Calculated properties

GGA-PBE gives MnNiAs<sub>2</sub> [No. 164] ((0001)-plane biaxial strain: -3.6%, cell clamped out of plane) (remark: not the ground state) a density of states within about 0.2 eV of the Fermi level of 0.516 states/eV per atom, a mean Fermi velocity of 4.716 10⁵ m/s, a spin polarisation near the Fermi level of -19.04 %, a largest spin moment on one atom of 2.188 μB and a mean in-plane stress, positive in tension of -9.846 GPa.

AM05+SOC gives CsCl-type SiRu [Pm-3m] (-0.8% biaxial strain in the (001) plane) a density of states within about 0.2 eV of the Fermi level of 0.111 states/eV per atom, an energy relative to the unstrained cell of 3.125 meV/atom and a mean in-plane stress, positive in tension of -5.033 GPa.

GGA-PBEsol gives ZrVC<sub>2</sub> [No. 166] (at the lattice parameters of ZrTaC<sub>2</sub>) a density of states within about 0.2 eV of the Fermi level of 0.508 states/eV per atom, a mean Fermi velocity of 3.611 10⁵ m/s, a Drude plasma energy (mean over directions) of 4.161 eV, a Drude plasma energy (in the basal plane) of 3.944 eV, a Drude plasma energy (along c) of 4.565 eV and a resistivity times mean free path, ρλ (mean over directions) of 11.89 10⁻¹⁶ Ω m².

GGA-PBE gives Fe2PtNi [Cmmm] (-1% uniaxial strain along [001]) a density of states within about 0.2 eV of the Fermi level of 0.634 states/eV per atom, a mean Fermi velocity of 4.261 10⁵ m/s, a spin polarisation near the Fermi level of -45.32 %, a largest spin moment on one atom of 2.744 μB, an energy relative to the unstrained cell of 1.299 meV/atom and a uniaxial stress, positive in tension of -3.287 GPa.

GGA-PBE gives LaIr<sub>3</sub>Si<sub>2</sub> [No. 191] ((0001)-plane biaxial strain: -3%, cell clamped out of plane) (remark: doubtful) a density of states within about 0.2 eV of the Fermi level of 0.333 states/eV per atom.

LAK predicts that CaTi2Pb2 [P4/nmm] has a density of states within about 0.2 eV of the Fermi level of 1.206 states/eV per atom.

GGA-PBEsol gives indium bismuthide [No. 129] a density of states within about 0.2 eV of the Fermi level of 0.283 states/eV per atom, a shear modulus (Hill average) of 19.80 GPa, a Young's modulus (Hill average) of 51.18 GPa, an elastic constant C11 of 66.52 GPa, an elastic constant C12 of 41.22 GPa and an elastic constant C13 of 30.64 GPa.

GGA-PBE gives L10 iron platinum [No. 123] (biaxially strained by -1% in the (001) plane) a density of states within about 0.2 eV of the Fermi level of 0.642 states/eV per atom, a mean Fermi velocity of 5.265 10⁵ m/s, a spin polarisation near the Fermi level of -38.67 %, a largest spin moment on one atom of 2.900 μB, an energy relative to the unstrained cell of 2.584 meV/atom and a mean in-plane stress, positive in tension of -3.108 GPa. When FePt (P4/mmm) is measured, the ordered moment is 2.8 μB (for Fe, by neutron diffraction, on a bulk sample).

vdW-DF predicts that W3Ta3PtAg [Pmmm] (-0.75% biaxial strain in the (001) plane) has a density of states within about 0.2 eV of the Fermi level of 0.830 states/eV per atom.

r²SCAN gives L12 TiCo<sub>3</sub> [No. 221] (8 GPa) (remark: doubtful) a density of states within about 0.2 eV of the Fermi level of 0.792 states/eV per atom, a mean Fermi velocity of 3.006 10⁵ m/s, a spin polarisation near the Fermi level of -90.29 % and a largest spin moment on one atom of 1.208 μB.

LDA predicts that Ni<sub>4</sub>Al<sub>2</sub>BiSb [No. 6] (ε_[001] = -1%, uniaxial) has a density of states within about 0.2 eV of the Fermi level of 0.387 states/eV per atom, an energy relative to the unstrained cell of 0.491 meV/atom and a uniaxial stress, positive in tension of -1.003 GPa.

r²SCAN gives HfTiSi4 [F222] a density of states within about 0.2 eV of the Fermi level of 0.315 states/eV per atom.